Simulation summary

Formula	Symmetry	Case	Theory	Remark	Cell volume per atom [Å^3/atom]	expt.
HfS (hafnium monosulfide)	P63/mmc, #194	-	DFT-PBEsol	-	16.5	-
AsBa2PS6	R3, #146	-	rVV10	-	26.8	-
AlInLi2Se4	I-4, #82	-	WC	-	24.7	-
Al4InN2P3	R3m, #160	-	PET-OMAD-S (machine-learned potential)	-	16.9	-
C2FeN2S2	C2/m, #12	-1.5% [100] uniaxial strain	rVV10	not the ground state	16.5	unstrained C2FeN2S2 (C2/m): volume 16.92 Å³/atom (10 K, diffraction)
IrLaSr	Cmcm, #63	-	DFT-PBEsol	-	31.7	-
Li2CuBi	F-43m	-	BLYP	-	18.4	-
Au2GaMn	Fm-3m, #225	+1.2% [110] uniaxial strain	DFT-PBEsol	-	15.8	-
GaN3Sc2	Immm, #71	(001) biaxial strain, ε = -1.2%	DFT-PBEsol	-	10.4	-
BeCdS2Se3TeZn4	P1, #1	-	DFT-r2SCAN	-	22.4	-
CNNb2Ta2	P3m1, #156	(11-20) biaxial strain, ε = +1%	HSE12s+SOC	-	13.7	-
Ba2NiSi3	Pmm2, #25	-	SevenNet-l3i5 (machine-learned potential)	-	24.9	-
Hf3N4Nb	Pmm2, #25	-	SevenNet-0 (machine-learned potential)	-	11.8	-
CdPb4STe4	R-3m, #166	+3% [1-100] uniaxial strain	TM	-	31.0	-
NbWSe2Te2	P3m1	-	r2SCAN+rVV10	-	23.9	-
wurtzite indium nitride	-	-	DFT-PBEsol	-	15.5	volume 15.39 Å³/atom (diffraction)
AsBaF	Cmcm, #63	(001) biaxial strain, ε = -1%	rev-vdW-DF2	-	23.8	-
Al4MoNb7	I4/mmm, #139	-	DFT-r2SCAN	-	17.0	-
Al7P2As3Bi2	R3m	-	DFT-HSE06	-	24.5	-
CsRbHOCl	P1	+1.5% biaxial strain in the (001) plane	DFT-r2SCAN	-	28.0	-
Cu3Ni	Pm-3m, #221	-	DFT-HSE06	-	11.5	-
In2N4SnZn	I-42m, #121	-	DFT (LDA)	-	14.3	-
Ag6BMg2	Fm-3m, #225	-	DFT-HSE06	-	17.1	-
trigonal selenium	-	-	r2SCAN+D4	-	27.4	volume 26.10 Å³/atom (diffraction)